Within DFT-HSE06, a neutral S-on-Se antisite in Pb7S5Se2 in I4/mmm (28-atom cell) is found to have a computed widest gap near the Fermi level of 0.860 eV and a computed gap between filled and empty levels of 0.860 eV. Within AM05, a substitutional Te impurity at the Sb site in InAlPSb in Cc, #9 (substitution level 1/8) is found to have a computed widest gap near the Fermi level of 0.855 eV and a computed gap between filled and empty levels of 0.000 eV. Within DFT-HSE06, a substitutional Mo impurity at the Cr site (site 3 of 3) in Ba5Cr5O14 in P-3m1, #164 (substitution level 1/5) (remark: not the ground state; doubtful: the run may have ended in a false, metastable or unconverged electronic or spin state) is found to have a computed widest gap near the Fermi level of 2.073 eV, a computed gap between filled and empty levels of 2.073 eV and a net spin moment of the cell of 10 μB. Within PBE0, neutral antisite S on the Ge sublattice in CuCrGeS4 in C2/m, #12 (periodic cell with 28 atoms) is found to have a computed widest gap near the Fermi level of 1.591 eV, a computed gap between filled and empty levels of 1.591 eV, a net spin moment of the cell of 0.000 μB and a largest spin moment on one atom of 2.923 μB. Within r²SCAN+rVV10, a substitutional Hg impurity at the Cu site in NaCuZrS3 in Cmcm, #63 (substitution level 1/6) is found to have a computed widest gap near the Fermi level of 0.880 eV and a computed gap between filled and empty levels of 0.000 eV. In experiments on undoped NaCuZrS3 (Cmcm), the band gap is 1.4 eV (powder, diffuse reflectance). Within DFT-PBEsol, a substitutional vanadium impurity at the Ti site in Hf2TiSiC4 in P3m1, #156 (substitution level 1/4) is found to have a computed widest gap near the Fermi level of 0.739 eV and a computed gap between filled and empty levels of 0.000 eV. Neutral antisite Rb on the Cs sublattice in CsRbHgTe in F-43m, #216 (periodic cell with 32 atoms) was studied in DFT-HSE06, where its computed widest gap near the Fermi level equals 2.551 eV and its computed gap between filled and empty levels equals 2.551 eV. Within DD-RSH-CAM, MgSiO3 post-perovskite in Cmcm, #63 is found to have a computed widest gap near the Fermi level of 8.922 eV and a computed gap between filled and empty levels of 8.922 eV. As measured, MgSiO3 (enstatite, Pbca) has a band gap of 8.8 eV (300 K, normal-incidence specular reflectance). A substitutional Se impurity at the Cl site (site 3 of 3) in Zn2Cl3Br in Pmm2, #25 (substitution level 1/12) was studied in optB88-vdW (remark: doubtful), where its computed widest gap near the Fermi level equals 2.173 eV. Within TASK, Tl substituting for In (site 1 of 2) in RbAcIn2Br6 in R3 (1 in 6) is found to have a computed widest gap near the Fermi level of 4.934 eV and a computed gap between filled and empty levels of 4.934 eV. Within DFT-PBEsol, neutral antisite S on the W sublattice (6-fold site) in a sheet of WSTe (periodic cell with 36 atoms) is found to have a computed widest gap near the Fermi level of 0.503 eV and a computed gap between filled and empty levels of 0.503 eV. Within DFT-r2SCAN, a neutral vacant Sc site in ScInGaN3 in Cc, #9 (periodic cell with 36 atoms) is found to have a computed widest gap near the Fermi level of 0.779 eV and a computed gap between filled and empty levels of 0.411 eV. Within DFT (LDA), neutral antisite In on the Ga sublattice in InGaBP3 in Imm2, #44 (periodic cell with 30 atoms) is found to have a computed widest gap near the Fermi level of 0.275 eV and a computed gap between filled and empty levels of 0.275 eV. A substitutional Ti impurity at the vanadium site in VInF3 in Pm-3m, #221 (substitution level 1/6) was studied in r²SCAN0 (remark: doubtful), where its computed widest gap near the Fermi level equals 1.991 eV. Within r²SCAN+D3(BJ), a substitutional Zn impurity at the Cu site in NaCuHf2Se5 in P21/m, #11 (substitution level 1/4) is found to have a computed widest gap near the Fermi level of 0.793 eV and a computed gap between filled and empty levels of 0.000 eV. Within PBEsol+D3, a substitutional As impurity at the Te site (next to 3 Cd and 1 Mg) in MgCd3S3Te in Cm, #8 (substitution level 1/4) is found to have a computed widest gap near the Fermi level of 0.408 eV and a computed gap between filled and empty levels of 0.000 eV. Within optB88-vdW, a substitutional Si impurity at the B site (site 3 of 3) in AlB6N7 in C2, #5 (substitution level 1/24) is found to have a computed widest gap near the Fermi level of 3.881 eV and a computed gap between filled and empty levels of 0.000 eV. CsAuZnTe2 in C2/m, #12 was studied in DFT-HSE06, where its computed widest gap near the Fermi level equals 2.156 eV and its computed gap between filled and empty levels equals 2.156 eV. Neutral antisite Sb on the Bi sublattice in Rb4Au2SbBi in Amm2, #38 (periodic cell with 32 atoms) was studied in DFT-HSE06, where its computed widest gap near the Fermi level equals 1.641 eV and its computed gap between filled and empty levels equals 1.641 eV. Neutral antisite Ga on the Al sublattice (site 5 of 6) in GaAl6P6As in R3m, #160 (periodic cell with 42 atoms) was studied in DFT-r2SCAN, where its computed widest gap near the Fermi level equals 1.701 eV and its computed gap between filled and empty levels equals 1.701 eV. Within DFT-PBEsol, a substitutional P impurity at the S site in BeCd3S4 in P-43m, #215 (substitution level 1/16) is found to have a computed widest gap near the Fermi level of 1.337 eV and a computed gap between filled and empty levels of 0.000 eV. Within DFT-HSE06, Zn8S3Se4Te in P3m1 is found to have a computed widest gap near the Fermi level of 1.308 eV and a computed gap between filled and empty levels of 1.308 eV. Within DFT-HSE06, GaAl7N8 in Fmm2, #42 is found to have a computed widest gap near the Fermi level of 4.346 eV and a computed gap between filled and empty levels of 4.346 eV. α-Li2O was studied in GW (G₀W₀@HSE06), where its computed widest gap near the Fermi level equals 7.878 eV and its computed gap between filled and empty levels equals 7.878 eV. Experimentally, Li2O (Fm-3m) has an optical gap of 6.6 eV (optical absorption). Neutral antisite Cd on the Zn sublattice (site 2 of 2) in MgCdZn4O6 in P3, #143 (periodic cell with 36 atoms) was studied in DD-PBE0, where its computed widest gap near the Fermi level equals 3.085 eV and its computed gap between filled and empty levels equals 3.085 eV. A substitutional Sb impurity at the Bi site in Cu2BiInSe4 in I-42m, #121 (substitution level 1/4) was studied in DFT-HSE06, where its computed widest gap near the Fermi level equals 0.910 eV and its computed gap between filled and empty levels equals 0.910 eV. MgAl2O4 in Cmcm, #63 was studied in optB88-vdW, where its computed widest gap near the Fermi level equals 5.467 eV and its computed gap between filled and empty levels equals 5.467 eV. A substitutional Cl impurity at the Se site in Ag2ZnGeSe4 in I-4, #82 (substitution level 1/16) was studied in DFT-HSE06, where its computed widest gap near the Fermi level equals 0.644 eV, its computed gap between filled and empty levels equals 0.644 eV, its net spin moment of the cell equals 1 μB and its largest spin moment on one atom equals 0.233 μB. K4BeP2 in R-3m, #166 was studied in EV93, where its computed widest gap near the Fermi level equals 1.763 eV and its computed gap between filled and empty levels equals 1.763 eV. Ge9Si in I-4 was studied in DFT-PBEsol, where its computed widest gap near the Fermi level equals 0.224 eV and its computed gap between filled and empty levels equals 0.224 eV. Within DFT-HSE06, a two-dimensional crystal of CrPO5 is found to have a computed widest gap near the Fermi level of 3.778 eV, a computed gap between filled and empty levels of 3.778 eV and a largest spin moment on one atom of 0.931 μB. TiSn3S8 in P-3m1, #164 was studied in HSE06+D3(BJ), where its computed widest gap near the Fermi level equals 1.343 eV and its computed gap between filled and empty levels equals 1.343 eV.